cinnabar-type HgSe (P3221), +1.2% [11-20]/[1-100] shear strain by r2SCAN+D3(BJ) -> strong-absorption onset (α = 10 μm⁻¹) 2.265 eV, reflectivity at 589 nm 36.75 %, refractive index n (λ = 589 nm) 4.069, k at 589 nm 0.190, refractive index n (λ = 193 nm) 1.084, k at 193 nm 1.739 [lab value: unstrained HgSe (F-43m): refractive index = 3.46 (at 589 nm)]
NbCuO3 (P21/c) by HLE16 -> strong-absorption onset (α = 10 μm⁻¹) 1.532 eV, reflectivity at 589 nm 32.72 %, refractive index n (λ = 589 nm) 3.010, k at 589 nm 1.348, refractive index n (λ = 193 nm) 1.290, k at 193 nm 1.165
As2SSe2 (C2/m) by HSE06+D3(BJ) (remark: doubtful) -> strong-absorption onset (α = 10 μm⁻¹) 1.551 eV
MoBiN3 (Ama2) by GW (G0W0@r2SCAN) -> strong-absorption onset (α = 10 μm⁻¹) 1.900 eV, reflectivity at 589 nm 36.73 %, refractive index n (λ = 589 nm) 3.865, k at 589 nm 0.876, refractive index n (λ = 193 nm) 2.151, k at 193 nm 1.917
HgBaKSb (P4/nmm) by DFT-HSE06 -> strong-absorption onset (α = 10 μm⁻¹) 1.556 eV, reflectivity at 589 nm 42.97 %, refractive index n (λ = 589 nm) 3.682, refractive index n (λ = 193 nm) 1.384, k at 193 nm 1.813
wolframite NbInO4, ε_[010] = +1%, uniaxial by GW (G0W0@HSE06) -> strong-absorption onset (α = 10 μm⁻¹) 5.609 eV, reflectivity at 589 nm 12.81 %, refractive index n (λ = 589 nm) 2.115, k at 589 nm 0.000, refractive index n (λ = 193 nm) 3.122, k at 193 nm 1.169
Cs4BiSbO5 (Cm) by DFT-r2SCAN -> strong-absorption onset (α = 10 μm⁻¹) 3.221 eV, reflectivity at 589 nm 10.69 %, refractive index n (λ = 589 nm) 1.972, k at 589 nm 0.000, refractive index n (λ = 193 nm) 1.836, k at 193 nm 0.722
Ga2MgTe4 (I422) by DFT-r2SCAN -> strong-absorption onset (α = 10 μm⁻¹) 1.750 eV, reflectivity at 589 nm 39.97 %, refractive index n (λ = 589 nm) 4.142, k at 589 nm 1.077, refractive index n (λ = 193 nm) 1.369, k at 193 nm 2.317
Sr2Mg2SiGe (Pmc21) by DFT-r2SCAN -> strong-absorption onset (α = 10 μm⁻¹) 1.460 eV, reflectivity at 589 nm 50.79 %, k at 589 nm 2.372, refractive index n (λ = 193 nm) 0.831, k at 193 nm 1.808
Pb5Sn3O8 (I4mm) by DFT-PBEsol (remark: doubtful) -> strong-absorption onset (α = 10 μm⁻¹) 2.558 eV
ordered In0.5Ga0.5N (P-3m1) by TASK -> strong-absorption onset (α = 10 μm⁻¹) 3.843 eV, reflectivity at 589 nm 22.31 %, refractive index n (λ = 589 nm) 2.790, k at 589 nm 0.032, refractive index n (λ = 193 nm) 3.171, k at 193 nm 1.854
Zr2HfS4Se2 (P-3m1) by HSE06+D3(BJ) -> strong-absorption onset (α = 10 μm⁻¹) 2.184 eV, reflectivity at 589 nm 35.93 %, refractive index n (λ = 589 nm) 3.975, k at 589 nm 0.256, refractive index n (λ = 193 nm) 2.476, k at 193 nm 1.801
Zn3Mg3Se5Te (P3m1), at the lattice parameters of Cd3Zn3Se5Te by SCAN0 -> strong-absorption onset (α = 10 μm⁻¹) 4.379 eV, reflectivity at 589 nm 15.17 %, refractive index n (λ = 589 nm) 2.276, k at 589 nm 0.000, refractive index n (λ = 193 nm) 2.834, k at 193 nm 1.466
PbN3Br (P21/m) by LAK -> strong-absorption onset (α = 10 μm⁻¹) 3.553 eV, reflectivity at 589 nm 18.30 %, refractive index n (λ = 589 nm) 2.495, k at 589 nm 0.000, refractive index n (λ = 193 nm) 1.670, k at 193 nm 1.752
CaIn2F4 (I4/mmm) by rev-vdW-DF2 -> strong-absorption onset (α = 10 μm⁻¹) 2.347 eV, reflectivity at 589 nm 27.65 %, refractive index n (λ = 589 nm) 3.218, k at 589 nm 0.004, refractive index n (λ = 193 nm) 0.979, k at 193 nm 0.801
Mg2SiO4 (C2/m) by mTASK -> strong-absorption onset (α = 10 μm⁻¹) 8.456 eV, reflectivity at 589 nm 5.195 %, refractive index n (λ = 589 nm) 1.591, k at 589 nm 0.000, refractive index n (λ = 193 nm) 1.706, k at 193 nm 0.000 [lab value: Mg2SiO4 (forsterite): refractive index = 1.67 (at 589 nm, single value for birefringent crystal)]
Pb3CdSSe3 (Immm), ordered Imm2 structure with 42% unlike-atom pairs by rMGGAC -> strong-absorption onset (α = 10 μm⁻¹) 2.051 eV, reflectivity at 589 nm 40.03 %, refractive index n (λ = 589 nm) 4.363, k at 589 nm 0.584, refractive index n (λ = 193 nm) 1.046, k at 193 nm 1.581
Mg2SnO4 (C2/m) by mTASK -> strong-absorption onset (α = 10 μm⁻¹) 5.870 eV, reflectivity at 589 nm 6.275 %, refractive index n (λ = 589 nm) 1.668, k at 589 nm 0.000, refractive index n (λ = 193 nm) 1.890, k at 193 nm 0.227
ordered Mg0.5Cd0.5Se (Amm2) by SOGGA -> strong-absorption onset (α = 10 μm⁻¹) 2.839 eV, reflectivity at 589 nm 21.73 %, refractive index n (λ = 589 nm) 2.729, k at 589 nm 0.205, refractive index n (λ = 193 nm) 2.364, k at 193 nm 2.014
ordered Au2Cd0.5Hg0.5Br4 (Amm2) by MN15-L -> strong-absorption onset (α = 10 μm⁻¹) 3.869 eV, reflectivity at 589 nm 14.63 %, refractive index n (λ = 589 nm) 2.239, k at 589 nm 0.001, refractive index n (λ = 193 nm) 1.764, k at 193 nm 1.349
HfSrSe3 (Amm2), at the lattice parameters of BaHfSe3 by DFT-PBEsol -> strong-absorption onset (α = 10 μm⁻¹) 1.309 eV, reflectivity at 589 nm 38.33 %, refractive index n (λ = 589 nm) 3.657, k at 589 nm 1.426, refractive index n (λ = 193 nm) 2.047, k at 193 nm 2.096
GaAuSe2 (P42/m) by DFT-PBEsol -> strong-absorption onset (α = 10 μm⁻¹) 2.761 eV, reflectivity at 589 nm 24.66 %, refractive index n (λ = 589 nm) 2.973, k at 589 nm 0.000, refractive index n (λ = 193 nm) 1.747, k at 193 nm 2.272
SrLi2GeSe4 (I-42m) by DFT-PBEsol -> strong-absorption onset (α = 10 μm⁻¹) 2.719 eV, reflectivity at 589 nm 25.00 %, refractive index n (λ = 589 nm) 3.000, k at 589 nm 0.024, refractive index n (λ = 193 nm) 1.987, k at 193 nm 2.075
LaLu2TaO7 (Cmcm) by SCAN+rVV10 -> strong-absorption onset (α = 10 μm⁻¹) 4.690 eV, reflectivity at 589 nm 13.88 %, refractive index n (λ = 589 nm) 2.188, k at 589 nm 0.000, refractive index n (λ = 193 nm) 2.481, k at 193 nm 0.911
InPd2Zr2P (I-42d) by rMGGAC -> strong-absorption onset (α = 10 μm⁻¹) 1.188 eV, reflectivity at 589 nm 49.20 %, refractive index n (λ = 589 nm) 4.587, k at 589 nm 2.213, refractive index n (λ = 193 nm) 1.834, k at 193 nm 2.276
Zr2TiS5Se (Cm), (001) plane strained biaxially by -1.5% by HSE06+D3(BJ) -> strong-absorption onset (α = 10 μm⁻¹) 1.891 eV, reflectivity at 589 nm 38.16 %, refractive index n (λ = 589 nm) 4.025, k at 589 nm 0.885, refractive index n (λ = 193 nm) 2.267, k at 193 nm 1.819
AuCl3 (P21/c), +3% shear strain between [001] and [010] by rev-vdW-DF2 -> strong-absorption onset (α = 10 μm⁻¹) 1.535 eV, reflectivity at 589 nm 28.44 %, refractive index n (λ = 589 nm) 2.243, k at 589 nm 1.421, refractive index n (λ = 193 nm) 2.009, k at 193 nm 0.273
stannite Cu2ZnGeS4 (I-42m), +3% uniaxial strain along [001] by DFT-PBEsol -> strong-absorption onset (α = 10 μm⁻¹) 1.449 eV, reflectivity at 589 nm 27.33 %, refractive index n (λ = 589 nm) 2.983, k at 589 nm 0.744, refractive index n (λ = 193 nm) 2.441, k at 193 nm 2.041 [lab value: unstrained Cu2ZnGeS4 (I-4): refractive index = 2.65 (at 886 nm, variable-angle spectroscopic ellipsometry)]
AgH2OCl (Pmma), (001) plane strained biaxially by -1% by DFT-PBEsol -> strong-absorption onset (α = 10 μm⁻¹) 3.801 eV, reflectivity at 589 nm 12.06 %, refractive index n (λ = 589 nm) 2.064, k at 589 nm 0.016, refractive index n (λ = 193 nm) 1.938, k at 193 nm 0.715
AgBaPO4 (P-42c) by DFT-r2SCAN -> strong-absorption onset (α = 10 μm⁻¹) 5.826 eV, reflectivity at 589 nm 6.518 %, refractive index n (λ = 589 nm) 1.686, k at 589 nm 0.000, refractive index n (λ = 193 nm) 2.050, k at 193 nm 0.350
Cu2InLaTe4 (P2/m) by M08-HX -> strong-absorption onset (α = 10 μm⁻¹) 3.061 eV, reflectivity at 589 nm 24.36 %, refractive index n (λ = 589 nm) 2.949, k at 589 nm 0.000, refractive index n (λ = 193 nm) 2.545, k at 193 nm 2.179
HfTa2WO10 (P4), at 10 GPa by PBE0 -> strong-absorption onset (α = 10 μm⁻¹) 5.922 eV, reflectivity at 589 nm 12.66 %, refractive index n (λ = 589 nm) 2.105, k at 589 nm 0.000, refractive index n (λ = 193 nm) 2.788, k at 193 nm 0.575